Calculated properties

In the lab, unstrained LiNbO2 (P63/mmc) shows a volume of 9.66 Å³/atom (diffraction). With r2SCAN meta-GGA, we obtain for LiNbO2 (lithium niobite) (P6_3/mmc, no. 194) (+1% uniaxial strain along [11-20]) a mean atomic volume of 9.6 Å³/atom.

Calculations on LiRhO2 (Fd-3m, no. 227) with PET-MAD-S 1.6 (machine-learned potential) yield a mean atomic volume of 9.5 Å³/atom.

With HSE06 hybrid DFT, we obtain for Mg3ZnSe2Te2 (R3m) a mean atomic volume of 28.8 Å³/atom.

With GGA-PBEsol, we obtain for La2MgZnN (P4/mmm, no. 123) a mean atomic volume of 21.9 Å³/atom.

With r²SCAN+D3(BJ)-ATM, we obtain for Zn2As3Br (C2/c, no. 15) a mean atomic volume of 22.3 Å³/atom.

In the lab, unstrained Nb4N5 (I4/m) shows a volume of 11.28 Å³/atom (diffraction). Calculations on Nb4N5 (I4/m) (+0.8% biaxial strain in the (001) plane) with r2SCAN meta-GGA yield a mean atomic volume of 11.4 Å³/atom.

Calculations on La2FeZnO6 (R-3) (at 5 GPa) with CHGNet 0.3.0 (machine-learned potential) yield a mean atomic volume of 12.0 Å³/atom.

In the lab, Pt3Ag (Pm-3m) shows a volume of 14.83 Å³/atom (diffraction). With rev-vdW-DF2, we obtain for Pt3Ag (P4/mmm, no. 123) a mean atomic volume of 15.8 Å³/atom.

Calculations on Ba2SeH2 (P-3m1, no. 164) with MACE-MPA-0 (machine-learned potential) yield a mean atomic volume of 27.7 Å³/atom.

Experimentally, TiSe (P63/mmc) has a volume of 17.06 Å³/atom (diffraction). With HISS+SOC, we obtain for TiSe (titanium(II) selenide) (P-6m2, no. 187) a mean atomic volume of 16.5 Å³/atom.

Calculations on CsNdS2 (P6_3/mmc, no. 194) (at 2 GPa) with GGA-PBEsol yield a mean atomic volume of 28.3 Å³/atom.

Calculations on SrAg2GaSi (C2, no. 5) with r2SCAN meta-GGA yield a mean atomic volume of 21.3 Å³/atom.